* In5GaAs6 (C222): DFT-PBEsol Debye temperature from elastic constants 247.2 K
* CdZn2O3 (P63mc): DFT (r2SCAN) computed band gap 0.55 eV
* LaRhAs (I41md), -2.25% biaxial strain in the (001) plane: DFT-PBEsol V/N 21.0 A^3/atom [measured: unstrained LaRhAs (I41md): volume 21.84 Å³/atom (diffraction)]
* SnWMoS6 (Cm): SCAN+rVV10 (remark: doubtful) hole conductivity effective mass (directional harmonic mean) 3.172 m₀
* Cs2TaBiO6 (Fm-3m): MS1 density of electronic states g(E) within roughly 0.2 eV on either side of the Fermi level 0.497 states/eV per atom
* RuCoGa2 (P4/mmm): DFT (r2SCAN) ρλ figure of merit for basal-plane transport 11.18 10⁻¹⁶ Ω m², ρλ along the c-axis 10.89 10⁻¹⁶ Ω m²
* CrC (Fm-3m), -0.8% biaxial strain in the (110) plane: DFT (r2SCAN) V/N 8.8 A^3/atom
* VSi2I6 (C2/m): N12 magnetic moment 0.33 μB/atom
* MgO (magnesium oxide): GW (G0W0@HSE06) computed band gap 8.19 eV [measured: band gap 7.8 eV (magnesia)]
* Pd2In (R3m): DFT-PBEsol B0 138 GPa
* TiRhAu (C2/c): HISS Debye temperature from elastic constants 258.0 K
* MgGaAlSeSTe2 (P1), +0.5% biaxial strain in the (010) plane: DFT-PBEsol V/N 27.6 A^3/atom